Simulation summary

compound  symmetry  case  method  result  measured
NiCu2Zn  P4/mmm  -  PBE  computed energy gap 0.00 eV  -
BaAg2ZrTe4  Cmm2  at 2 GPa  PBE  computed direct gap Eg,dir 1.439 eV  -
Al  R-3m  -  PBEsol+SOC  DOS near EF (about ±0.4 eV) 0.241 states/eV per atom  -
Ge5SiN8  F-43m  -3% biaxial strain in the (001) plane, other dimensions held  PBE+D3(BJ)  computed energy gap 2.03 eV  -
simple cubic Bi  Pm-3m  -  PET-OMat-S (machine-learned potential)  K0 44 GPa  Bi (R-3m): bulk modulus = 31.3 GPa (293 K)
Hf3N4  Fd-3m  -  MACE-MPA-0 (machine-learned potential)  aggregate compressional wave velocity VP 5.308 km/s; S-wave velocity of the polycrystalline material 2.662 km/s; θD from elastic constants 376.8 K  -
wurtzite-derived ZnSiN2  -  -  r2SCAN  unit cell dimension a 5.237 Å; b 6.257 Å; cell parameter along the c axis 5.025 Å; crystal density 4.900 g/cm³; average nearest-neighbor distance 1.813 Å; distance from silicon to the closest atom in its first coordination shell 1.735 Å  a = 5.246, b = 6.28, c = 5.022 Å (powder XRD, on the paper's own axes)
RuFe  Cmmm  -  LDA  V/N 12.3 A^3/atom  -
ordered In0.6Ga0.4P  R3m  ε_biax = -4.5% in the (0001) plane  GFN1-xTB (tight binding)  E_strain 44.07 meV per atom; average in-plane normal stress (+ tensile, − compressive) -6.706 GPa  -
rock-salt PbTe  Fm-3m  -  revPBE  VRH shear modulus G 22.81 GPa; Hill-averaged Young's modulus 56.35 GPa; elastic stiffness coefficient c11 95.10 GPa; elastic stiffness coefficient c12 5.60 GPa; elastic stiffness coefficient c44 14.01 GPa; Hill-averaged Poisson ratio 0.235  shear modulus = 23.1 GPa, Young's modulus = 58 GPa, C11 = 107.95 GPa (single crystal, 303.2 K), C12 = 7.68 GPa (302 K, ultrasonic pulse-echo), C44 = 13.43 GPa (altaite, 298 K), Poisson's ratio = 0.26
NiAs-type MoN  P6_3/mmc  -  r2SCAN  unit cell dimension a 2.853 Å; cell parameter along the c axis 5.675 Å; crystal density 9.125 g/cm³; average nearest-neighbor distance 2.174 Å; distance from nitrogen to the closest atom in its first coordination shell 2.174 Å; longest N bond length in the first coordination shell 2.174 Å  MoN (hexagonal): density = 9.18 g/cm³ (theoretical density)
rock-salt NaBr  Fm-3m  -1.2% biaxial strain in the (001) plane  PET-OMat-S+D3(BJ) (machine-learned potential)  E_strain 1.418 meV per atom; average in-plane normal stress (+ tensile, − compressive) -0.777 GPa  -
orthorhombic CrB  -  -  r2SCAN  V/N 8.2 A^3/atom  volume = 8.50 Å³/atom (diffraction)
spinel Sn3N4  Fd-3m  -  SevenNet-l3i5+D3(BJ) (machine-learned potential)  V/N 13.4 A^3/atom  -
ordered Ta0.5Nb0.5P  Pc  ordering with Pc symmetry, 38% of pairs unlike  PET-OMat-S (machine-learned potential)  V/N 16.0 A^3/atom  -
LiNbO2  P63/mmc  -  GW (G₀W₀@PBE)  computed direct gap Eg,dir 2.443 eV  -